DFT results

crystal	symmetry	case	method	mean atomic volume [Å3/atom]	lab value
Ag	Fm-3m	at 4.5 GPa	PET-OMAD-S (machine-learned potential)	16.0	Ag (Fm-3m) at ambient pressure: volume 17.06 Å³/atom (diffraction)
RbKBr2	P4/mmm	-	DFT (PBEsol)	37.9	-